Computed values

With r²SCAN, we obtain for HP-Bi2O3 (+0.8% (0001) biaxial strain) a V/N of 16.3 A^3/atom. As measured, unstrained Bi2O3 (P-421c) has a volume of 16.91 Å³/atom (diffraction). Calculations on O2YZr (space group P4/mmm, tetragonal) with r²SCAN+D3(BJ) yield a ΔHf of -2.78 eV per atom. Calculations on As3SbY4 (space group Cmmm, orthorhombic) with HSE yield a lowest zone-centre optic mode frequency (negative when imaginary) of 84.63 cm⁻¹. Calculations on SSiTe (space group Ima2, orthorhombic) with PET-OMat-S+D3(BJ) (machine-learned potential) yield a ΔHf of -0.33 eV per atom. Calculations on Sc3ZrO (space group Pm-3m) with r²SCAN (remark: without LO-TO splitting) yield a top zone-centre optical mode of 336 cm⁻¹. Calculations on As2O8SrZr (space group C2/m, monoclinic) with HSE (remark: without LO-TO splitting) yield a top zone-centre optical mode of 970 cm⁻¹. With vdW-DF3-opt2, we obtain for Sc3ZrCu2 (space group P4/mmm) (+2.4% biaxial strain in the (001) plane) a V/N of 19.1 A^3/atom. With GGA-PBEsol, we obtain for AuCa2Ni3 (space group R-3m, rhombohedral) a bulk modulus B of 105 GPa. With PBEsol+D3(BJ), we obtain for Al2Cd2Se3Te2 (space group P-3m1, trigonal) a lowest zone-centre optic mode frequency (negative when imaginary) of 28.42 cm⁻¹. Calculations on Al2Co3V (space group P4/mmm, tetragonal) with GGA-PBEsol yield a lattice constant a of 2.821 Å, a lattice constant c of 8.621 Å, a crystallographic density Dx of 6.818 g cm⁻³, an average nearest-neighbor distance ⟨dNN⟩ of 2.443 Å, a minimum first-shell distance around Co of 2.438 Å and a longest Co bond length in the first coordination shell of 2.909 Å. With PBEsol+DMFT, we obtain for Al3CuTi2 (space group Cmmm, orthorhombic) a maximum long-time d-shell magnetic moment in the paramagnetic phase of 0.201 Bohr magnetons, a max. instantaneous d moment of 1.662 Bohr magnetons and a quasiparticle mass renormalisation of 1.206. With optB88-vdW+U, we obtain for 3R-In2S4Zn a V/N of 23.3 A^3/atom. Experimentally, it has a volume of 22.65 Å³/atom (diffraction). With PET-MAD-S 1.6 (machine-learned potential), we obtain for Ga3NPSb (space group P3m1, trigonal) a bulk modulus B of 76 GPa. With HSE, we obtain for ScCdNi4 (space group F-43m) a V/N of 13.3 A^3/atom. Calculations on GeV3 (space group P4/mmm, tetragonal) with GGA-PBEsol yield an electrical resistivity at 300 K of 57.6 μΩ·cm. When GeV3 (cubic, Pm-3n) is measured, the resistivity is 89 μΩ cm. With GGA-PBEsol, we obtain for Ba5OSb2Te (space group P4/mmm, tetragonal) a ΔHf of -1.59 eV per atom. With rVV10, we obtain for Cl2GeI2Pb (space group P-1, triclinic) a theoretical direct gap Eg,dir of 2.255 eV. Calculations on KNa2RbS2 (space group P4mm, tetragonal) with MS2 yield a V/N of 26.7 A^3/atom. With HSE, we obtain for Br5CsInRb (space group Pmmm, orthorhombic) a crystallographic density Dx of 3.655 g cm⁻³, an average nearest-neighbor distance ⟨dNN⟩ of 2.969 Å, a lattice constant a of 5.487 Å, a lattice parameter b of 7.699 Å, a lattice constant c of 7.879 Å and a mean nearest-neighbour (NN) distance of cesium for a coordination number of 10 of 3.924 Å. Calculations on CaCs2Se2 (space group Ibam, orthorhombic) with DD-PBE0 yield a theoretical energy band gap of 4.02 eV. Calculations on BaCaSb2Zn (space group Cmc21, orthorhombic) (lattice parameters set to BaCaZnBi2 values) with HSE yield a theoretical direct gap Eg,dir of 0.793 eV. Calculations on Pd4Au (space group Immm) with PET-OMAD-S (machine-learned potential) yield a lowest zone-centre optic mode frequency (negative when imaginary) of 65.96 cm⁻¹. With vdW-DF2, we obtain for Ga3InP3Sb (space group Amm2) a theoretical energy band gap of 0.00 eV. Calculations on Se2Te6TiZr3 (space group P2/m, monoclinic) (+1% (001) biaxial strain) with LDA yield a density of states within about 0.4 eV of the Fermi energy of 0.390 states/eV per atom. Calculations on CuHfNb (space group P4/nmm, tetragonal) with mBEEF yield a V/N of 16.7 A^3/atom. With GGA-PBEsol, we obtain for Sr3Sc2O6 (space group I4/mmm) (+2.4% biaxial strain in the (001) plane, other dimensions held) a mean biaxial stress (tension positive) of 5.994 GPa. With HSE, we obtain for wolframite-type GaO4Ta (+2.4% (001) biaxial strain) a longest Ta bond length in the first coordination shell of 2.152 Å and a lattice strain perpendicular to the (001) planes of -1.885 %. With WC, we obtain for Ag2Pd3PtS6 (space group P-3m1, trigonal) a theoretical energy band gap of 0.43 eV. Calculations on Al3CuRh2 (space group Cmmm, orthorhombic) with GGA-PBEsol yield a density of states within about 0.2 eV of the Fermi energy of 0.415 states/eV per atom. With GGA-PBEsol, we obtain for CaF6Pb (space group Fm-3m, cubic) (at 2 gigapascals) a lowest zone-centre optic mode frequency (negative when imaginary) of -58.84 cm⁻¹, an average ε∞ of 2.092, a n∞ (orientational average) of 1.446 and an optical birefringence (extraordinary minus ordinary) of 0.000. With HSE, we obtain for Ir5Co3 (space group P4/mmm) a lowest zone-centre optic mode frequency (negative when imaginary) of 52.69 cm⁻¹. Calculations on Nb2GaC MAX phase (space group P63/mmc) (+0.75% biaxial strain in the (0001) plane) with LDA yield a density of states within about 0.2 eV of the Fermi energy of 0.446 states/eV per atom.